Q: What does r2SCAN+rVV10 give for epsilon-iron (biaxially strained by +1.5% in the (11$\bar{2}$0) plane)?
A: The average volume per atom is 10 Å3/atom.
When unstrained Fe (Im-3m) is measured, the volume is 11.78 Å³/atom (298 K, diffraction).

Task: estimate the r2SCAN result for zinc-blende gallium nitride (space group F$\bar{4}$3m, no. 216) (biaxially strained by +1% in the (110) plane).
Answer: average volume per atom 12 Å3/atom
As measured, unstrained GaN (P63mc) has a volume of 11.52 Å³/atom (diffraction).

Q: What does r2SCAN give for Mg8SeSTe6 (space group Pm, no. 6) (+2% uniaxial deformation along [010])?
A: The average volume per atom is 31 Å3/atom.

Task: estimate the GFN1-xTB (tight binding) result for α-tin (space group Fd$\bar{3}$m, no. 227) (biaxially strained by -1% in the (111) plane).
Answer: average volume per atom 34 Å3/atom
Measurements on unstrained Sn (Fd-3m) find a volume of 34.19 Å³/atom (diffraction).

Task: estimate the PET-OMAD-S (machine-learned potential) result for cubic NbTa$_{2}$Mo (space group F$\bar{4}$3m, no. 216).
Answer: average volume per atom 17 Å3/atom

Task: estimate the PET-MAD-S 1.6 (machine-learned potential) result for monoclinic Li$_{3}$SbSe$_{3}$S (space group Cm, no. 8).
Answer: average volume per atom 24 Å3/atom

Q: What does HISS give for Ba2LaRuO6 (space group No. 148) ((0001)-plane biaxial strain: +1.5%) (remark: not the ground state)?
A: The average volume per atom is 16 Å3/atom.
In experiments on unstrained Ba2LaRuO6 (P-1), the volume is 15.59 Å³/atom (diffraction).

Task: estimate the MS-PBEl result for hexagonal Zr$_{2}$N$_{2}$Te (space group P6$_{3}$/mmc, no. 194) (biaxially strained by +2% in the (0001) plane).
Answer: average volume per atom 17 Å3/atom

Task: estimate the HSE06 result for orthorhombic NbRh$_{2}$ (space group Cmmm, no. 65).
Answer: average volume per atom 15 Å3/atom

Task: estimate the LDA result for CdZnSn2Sb4 (space group I-4).
Answer: average volume per atom 32 Å3/atom

Task: estimate the SevenNet-0 (machine-learned potential) result for orthorhombic Cu$_{3}$Sn (space group Immm, no. 71).
Answer: average volume per atom 14 Å3/atom
In the lab, Cu3Sn (Cmcm) shows a volume of 14.29 Å³/atom (293 K, diffraction).

Q: What does HSE06 give for tetragonal Cu$_{4}$TiS$_{4}$ (space group I$\bar{4}$2m, no. 121)?
A: The average volume per atom is 18 Å3/atom.

Task: estimate the r2SCAN+D3(BJ)-ATM result for MgSb4O8 (space group P-1).
Answer: average volume per atom 14 Å3/atom

Q: What does MACE-MPA-0 (machine-learned potential) give for tetragonal TaVCo$_{2}$Sb$_{2}$ (space group P$\bar{4}$m2, no. 115)?
A: The average volume per atom is 17 Å3/atom.

Task: estimate the r2SCAN result for hexagonal AgCuAl$_{2}$O$_{4}$ (space group P$\bar{6}$m2, no. 187) (biaxially strained by -1.2% in the (0001) plane).
Answer: average volume per atom 10 Å3/atom

Task: estimate the SevenNet-0 (machine-learned potential) result for tetragonal NaLi$_{2}$AgI$_{4}$ (space group I$\bar{4}$2m, no. 121).
Answer: average volume per atom 36 Å3/atom

Task: estimate the LDA result for orthorhombic SnGe$_{2}$C (space group Pmm2, no. 25).
Answer: average volume per atom 18 Å3/atom

Task: estimate the MS1 result for PdPt2As2 (space group R-3m).
Answer: average volume per atom 17 Å3/atom

Task: estimate the LDA result for MgCdGe2P4 (space group I-4).
Answer: average volume per atom 21 Å3/atom

Task: estimate the r2SCAN result for monoclinic Ca$_{2}$Sb$_{2}$O$_{7}$ (calcium pyroantimonate) (space group C2/m, no. 12).
Answer: average volume per atom 16 Å3/atom
When Ca2Sb2O7 (Fd-3m) is measured, the volume is 12.27 Å³/atom (diffraction).

Q: What does PBEsol give for tetragonal Rh$_{4}$CuAl$_{5}$ (space group P4/mmm, no. 123)?
A: The average volume per atom is 13 Å3/atom.

Q: What does HSE06 give for tetragonal MgLaZnIn$_{2}$ (space group I4mm, no. 107)?
A: The average volume per atom is 24 Å3/atom.

Q: What does r2SCAN+SOC give for CaIn2PbBr6 (space group R3)?
A: The average volume per atom is 37 Å3/atom.

Q: What does r2SCAN give for cubic MgZrIrIn (space group F$\bar{4}$3m, no. 216) (biaxially strained by -1.5% in the (001) plane)?
A: The average volume per atom is 18 Å3/atom.

Task: estimate the PBEsol result for cubic ScHfAu$_{2}$ (space group Fm$\bar{3}$m, no. 225).
Answer: average volume per atom 19 Å3/atom

Task: estimate the GAM result for NbCoSi (space group F-43m).
Answer: average volume per atom 14 Å3/atom

Q: What does PBEsol give for Zr2MoAu (space group Fm-3m) (+2% biaxial strain in the (001) plane)?
A: The average volume per atom is 19 Å3/atom.

Q: What does PET-OMAD-S (machine-learned potential) give for tetragonal LiIn$_{2}$SbTe$_{2}$ (space group I$\bar{4}$m2, no. 119) (biaxially strained by -1.5% in the (110) plane)?
A: The average volume per atom is 33 Å3/atom.

Q: What does MACE-MPA-0 (machine-learned potential) give for orthorhombic RhIn$_{2}$ (space group Cmc2$_{1}$, no. 36) (uniaxial [001] strain of +1.5%)?
A: The average volume per atom is 23 Å3/atom.

Q: What does HSE06 give for rhombohedral SrCO$_{3}$ (strontium carbonate) (space group R3m, no. 160) (uniaxial [0001] strain of -1.5%)?
A: The average volume per atom is 13 Å3/atom.
Measurements on unstrained SrCO3 (Pnma) find a volume of 12.95 Å³/atom (diffraction).

Q: What does mBEEF give for ilmenite-type magnesium metagermanate (space group R$\bar{3}$, no. 148) (uniaxial [0001] strain of -2%) (remark: doubtful: the differences between the cells may be largely numerical noise or rounding)?
A: The average volume per atom is 10 Å3/atom.
As measured, unstrained MgGeO3 (R-3) has a volume of 9.67 Å³/atom (diffraction).

Q: What does PBEsol give for hexagonal Ag$_{5}$Sn (space group P$\bar{6}$2m, no. 189) (biaxially strained by +2% in the (0001) plane)?
A: The average volume per atom is 18 Å3/atom.